First-principles data

Hf2Zr2CN3 in P4/mmm | PBEsol (remark: without LO-TO splitting) | highest Γ-point phonon frequency: 573 cm-1
Sc6TaO12 in R-3 | HSE06 (remark: doubtful: the average over energy may be far from the value at the Fermi level itself, and can even change the other way) | DOS within ~0.4 eV of E_F: 0.442 states/eV per atom
Mg2Pt4Zn2B in I4/mmm | r2SCAN | phonon-limited basal-plane resistivity at room temperature: 22.68 μΩ cm | c-axis resistivity due to electron-phonon scattering at room temperature: 14.60 μΩ cm | λ: 0.498 | electron mean free path λ (300 K): 9.858 nm
titanium(I) fluoride (TiF) in R-3m | rVV10 (remark: without LO-TO splitting) | highest Γ-point phonon frequency: 510 cm-1
B2 ruthenium monoaluminide, (110) in-plane biaxial strain of +1% | PBEsol | λ: 0.367 | electron mean free path λ (300 K): 8.612 nm
SrInGaSnO6 in R3 | DD-PBE0 | calculated bandgap: 3.97 eV
MoRhNi in P63/mmc | HSE06 (remark: doubtful) | wavenumber of the lowest-lying optical phonon at the Brillouin zone centre (negative if imaginary): -48.55 cm-1
silicon(IV) fluoride (SiF4) in I-43m | HSE06+D3 | average volume per atom: 16.0 Å³ per atom [observed: volume 15.83 Å³/atom (diffraction)]